DFT results

Within r2SCAN, La2SnO5 [Pnma] is found to have a total (electronic + ionic) dielectric constant of 20.3.

ilmenite-type zinc metasilicate [R-3] was studied in r2SCAN, where its total (electronic + ionic) dielectric constant equals 12.5.

cubic spinel zinc gallium oxide was studied in r2SCAN, where its total (electronic + ionic) dielectric constant equals 10.5. In experiments on it, the static permittivity is 9.8 (spinel, ceramic).

Fe-1212 (Sr2YCu2FeO7) [Ima2] was studied in r2SCAN+U and HSE06, where its total (electronic + ionic) dielectric constant equals 14.6.

Ca2TiO4 [Pnma] was studied in r2SCAN, where its total (electronic + ionic) dielectric constant equals 8.4.

Within r2SCAN and r2SCAN+rVV10, orthorhombic silicon diarsenide is found to have a total (electronic + ionic) dielectric constant of 10.8.

Li2MnSnS4 [Pc] was studied in r2SCAN and HSE06, where its total (electronic + ionic) dielectric constant equals 7.0.

Within r2SCAN and r2SCAN+rVV10, K2AgP [Cmcm] is found to have a total (electronic + ionic) dielectric constant of 10.2.

KNaMnO2 [Cccm] was studied in r2SCAN+U and HSE06, where its total (electronic + ionic) dielectric constant equals 12.6.

Y2BeO4 [Pnma] was studied in r2SCAN, where its total (electronic + ionic) dielectric constant equals 13.0.

Within r2SCAN, BaAlH5 [Pna2_1] is found to have a total (electronic + ionic) dielectric constant of 15.4.

Within r2SCAN and r2SCAN+rVV10, orthorhombic calcium dibromide is found to have a total (electronic + ionic) dielectric constant of 6.7.

Within r2SCAN, Nb2O5 (diniobium pentoxide) [P2_12_12_1] is found to have a total (electronic + ionic) dielectric constant of 25.3. Measurements on Nb2O5 (amorphous) find a static permittivity of 41.4 (ac value).

CdSbS2Cl [Pnma] was studied in r2SCAN, where its total (electronic + ionic) dielectric constant equals 31.6.

Within PBEsol+U, pyrochlore Y2V2O7 is found to have a total (electronic + ionic) dielectric constant of 80.6.

Within r2SCAN and r2SCAN+rVV10, KPrGeSe4 [P2_1] is found to have a total (electronic + ionic) dielectric constant of 10.2.

MnAl2TiO6 [R3] was studied in r2SCAN+U and HSE06, where its total (electronic + ionic) dielectric constant equals 15.4.

Ca4Hf4O11 [Pm] was studied in r2SCAN, where its total (electronic + ionic) dielectric constant equals 33.9.

Within r2SCAN+U and HSE06, LaNiTeO6 [C2] is found to have a total (electronic + ionic) dielectric constant of 15.2.

Within r2SCAN, CaSc2O4 (calcium scandium oxide) [Fd-3m] is found to have a total (electronic + ionic) dielectric constant of 16.3.

Ca6TiO8 [Fm-3m] was studied in r2SCAN, where its total (electronic + ionic) dielectric constant equals 15.3.

Within r2SCAN+U and HSE06, LuCrO4 [I4122] is found to have a total (electronic + ionic) dielectric constant of 15.2.

Cd3PCl3 [P-3m1] was studied in r2SCAN and r2SCAN+rVV10, where its total (electronic + ionic) dielectric constant equals 10.9.

Ca4GdO(BO3)3 (calcium gadolinium oxoborate) [Cm] was studied in r2SCAN and HSE06, where its total (electronic + ionic) dielectric constant equals 10.4. When it is measured, the static permittivity is 13.3 (along b, capacitance at 100 kHz).

CsMnAs [P4/nmm] was studied in r2SCAN+rVV10 and HSE06, where its total (electronic + ionic) dielectric constant equals 10.3.

Ba2Sr3CaTe6 [C2/m] was studied in r2SCAN and r2SCAN+rVV10, where its total (electronic + ionic) dielectric constant equals 11.3.

Lu3NbO7 [P-1] was studied in r2SCAN, where its total (electronic + ionic) dielectric constant equals 49.6.

Ba2GeAs2 [P2_1/c] was studied in r2SCAN and r2SCAN+rVV10, where its total (electronic + ionic) dielectric constant equals 16.8.

Within r2SCAN and r2SCAN+rVV10, Nd3S2Br5 [Pnma] is found to have a total (electronic + ionic) dielectric constant of 13.3.

Within r2SCAN, scheelite-type lithium scandium tetrafluoride is found to have a total (electronic + ionic) dielectric constant of 9.9.

Within r2SCAN and r2SCAN+rVV10, BeSnSb2 [I-42d] is found to have a total (electronic + ionic) dielectric constant of 15.0.

Ca2Mn3O8 [C2/m] was studied in r2SCAN+U and HSE06, where its total (electronic + ionic) dielectric constant equals 12.8.